{"compound": "LiCa2RuO6", "space_group": "I4/m, no. 87", "system": "-0.8% [110] uniaxial strain", "method": "DFT (r2SCAN)", "lattice constant c [Å]": 7.922, "density [g/cm³]": 4.311, "mean distance to the nearest neighbour [Å]": 1.988, "shortest distance from Ca to its first shell of neighbours [Å]": 2.400, "longest distance from Ca to its first shell of neighbours [Å]": 2.632, "mean transverse strain [%]": 0.228}
{"compound": "scheelite-type CaWO4", "system": "(100) plane strained biaxially by +3%", "method": "DFT (r2SCAN)", "lattice constant c [Å]": 11.70, "density [g/cm³]": 5.884, "mean distance to the nearest neighbour [Å]": 1.914, "shortest distance from O to its first shell of neighbours [Å]": 1.794, "longest distance from O to its first shell of neighbours [Å]": 1.808, "strain normal to the (100) plane [%]": -2.446, "expt.": "unstrained CaWO4 (scheelite, I41/a): a = 5.25, c = 11.39 Å, density 6.06 g/cm³ (298 K)"}
{"compound": "CuAu-I-type PtMn", "system": "+2.25% [100] uniaxial strain", "method": "DFT (PBEsol)", "remark": "doubtful: the run may have ended in a false, metastable or unconverged electronic or spin state", "lattice constant c [Å]": 3.647, "expt.": "unstrained PtMn (P4/mmm): c = 3.67 Å (powder)"}
{"compound": "LiNa2F6", "space_group": "P321", "method": "DFT (r2SCAN)", "remark": "doubtful: two programs disagree under PBEsol", "lattice constant c [Å]": 3.339}
{"compound": "Au4Pb", "space_group": "I4/mmm, no. 139", "method": "DFT (r2SCAN)", "remark": "doubtful", "lattice constant c [Å]": 5.149}
{"compound": "IrPdGe", "space_group": "P4/nmm, no. 129", "system": "(100) plane strained biaxially by +2%", "method": "DFT (r2SCAN)", "lattice constant c [Å]": 6.373, "density [g/cm³]": 12.81, "mean distance to the nearest neighbour [Å]": 2.424, "shortest distance from Ir to its first shell of neighbours [Å]": 2.466, "longest distance from Ir to its first shell of neighbours [Å]": 3.161, "strain normal to the (100) plane [%]": -2.406}
{"compound": "CoCuAl", "space_group": "I4mm, no. 107", "system": "-0.75% [100] uniaxial strain", "method": "DFT (r2SCAN)", "lattice constant c [Å]": 8.641, "density [g/cm³]": 7.167, "mean distance to the nearest neighbour [Å]": 2.430, "shortest distance from Cu to its first shell of neighbours [Å]": 2.483, "longest distance from Cu to its first shell of neighbours [Å]": 2.852}
{"compound": "Zr2PdMn3Al2", "space_group": "P3m1, no. 156", "system": "(10-10) plane strained biaxially by -0.8%", "method": "DFT (PBEsol)", "lattice constant c [Å]": 8.095, "density [g/cm³]": 6.643, "mean distance to the nearest neighbour [Å]": 2.547, "shortest distance from Pd to its first shell of neighbours [Å]": 2.553, "longest distance from Pd to its first shell of neighbours [Å]": 2.875, "strain normal to the (10-10) plane [%]": 0.764}
{"compound": "Rb3TeO3F3", "space_group": "R3", "method": "DFT (r2SCAN)", "remark": "doubtful: two programs disagree under PBEsol", "lattice constant c [Å]": 15.55}
{"compound": "BaPd2Sb2", "space_group": "I4/mmm", "system": "+2.4% uniaxial strain along [100]", "method": "DFT (r2SCAN)", "lattice constant c [Å]": 11.02, "density [g/cm³]": 7.810, "mean distance to the nearest neighbour [Å]": 2.870, "shortest distance from Pd to its first shell of neighbours [Å]": 2.686, "longest distance from Pd to its first shell of neighbours [Å]": 2.718, "mean transverse strain [%]": -0.670, "expt.": "unstrained BaPd2Sb2 (ThCr2Si2 type, I4/mmm): a = 4.725, c = 10.772 Å"}
{"compound": "MnCoGe", "space_group": "P-62m, no. 189", "method": "DFT (PBEsol)", "remark": "doubtful", "lattice constant c [Å]": 3.493}
{"compound": "PuGe2", "space_group": "C2/c, no. 15", "system": "+1.5% [001] uniaxial strain", "method": "DFT (PBEsol)", "lattice constant c [Å]": 8.446}